We ran DFT (PBEsol) on cubic antiperovskite Ca3GeO in Pm-3m and found that its volume per atom is 21 Å3/atom. As measured, it has a volume of 21.14 Å³/atom (diffraction).
We ran DFT (PBE) on monoclinic K2LaLuTe4 in C2/m and found that its volume per atom is 38 Å3/atom.
We ran DFT-LDA on orthorhombic HfZr2TiO8 in Pmm2 and found that its volume per atom is 10 Å3/atom.
We ran GFN1-xTB (tight binding) on trigonal Si3C2Ge in P3m1 (external pressure of 1.5 GPa) and found that its volume per atom is 15 Å3/atom.
When orthorhombic Ba3CrAsSb2 in Cmce is calculated with DFT (PBE), the volume per atom is 37 Å3/atom.
When Pb3SnTe4 in P4/mmm is calculated with DFT (PBE), the volume per atom is 35 Å3/atom.
When Cu2ClBr in P3m1 is calculated with DFT-LDA, the volume per atom is 19 Å3/atom.
We ran DFT-LDA on orthorhombic Sn3HfTi2O9 in Cmmm (external pressure of 2 GPa) and found that its volume per atom is 12 Å3/atom.
We ran DFT (PBEsol) on TiNiSi4 in F222 (at 10 GPa) and found that its volume per atom is 12 Å3/atom.
When Fe13Mn3 in P4/mmm (+1.5% biaxial strain in the (001) plane) is calculated with MACE-MPA-0 (machine-learned potential), the volume per atom is 12 Å3/atom.
We ran r2SCAN+D4 on ZnTe in F-43m and found that its volume per atom is 28 Å3/atom. In the lab, ZnTe (F-43m) shows a volume of 28.22 Å³/atom (diffraction).
We ran rev-vdW-DF2 on hexagonal BN in P-6m2 and found that its volume per atom is 9 Å3/atom. When BN (F-43m) is measured, the volume is 5.91 Å³/atom (diffraction).
We ran DFT (PBE) on In6SbBi5 in Pmm2 and found that its volume per atom is 31 Å3/atom.
When RbAlPBr in Cc (+1.5% biaxial strain in the (100) plane) is calculated with vdW-DF-C09, the volume per atom is 30 Å3/atom.
We ran SevenNet-0 (machine-learned potential) on orthorhombic SnGeSi2O8 in Imm2 (external pressure of 10 GPa) and found that its volume per atom is 9 Å3/atom.
When monoclinic Hf4Zr2C3N3 in Cm is calculated with MACE-MPA-0 (machine-learned potential), the volume per atom is 12 Å3/atom.
We ran MACE-MPA-0+D3(BJ) (machine-learned potential) on rhombohedral KLiNb2O6 in R3 and found that its volume per atom is 13 Å3/atom.
When In3Al2PSb4 in R3m is calculated with DFT (PBEsol), the volume per atom is 30 Å3/atom.
We ran DFT (PBEsol) on β-Sn3N4 (uniaxial strain ε = -3% along [0001]) and found that its volume per atom is 16 Å3/atom.
We ran DFT (PBEsol) on Mn2NiZn in P4/mmm (+2% uniaxial strain along [100]) and found that its volume per atom is 12 Å3/atom.
We ran DFT (PBEsol) on Cs2AgGaCl6 in P4/mmm and found that its volume per atom is 27 Å3/atom.
We ran PET-OMAD-S (machine-learned potential) on rhombohedral CdZnAsCl in R3m (external pressure of 1.5 GPa) and found that its volume per atom is 24 Å3/atom.
We ran DFT (PBE) on trigonal ZrSi3O8 in P3 (uniaxial strain ε = +1.6% along [0001]) and found that its volume per atom is 19 Å3/atom.
We ran PET-OMAD-S (machine-learned potential) on In3P2As in I-4m2 and found that its volume per atom is 26 Å3/atom.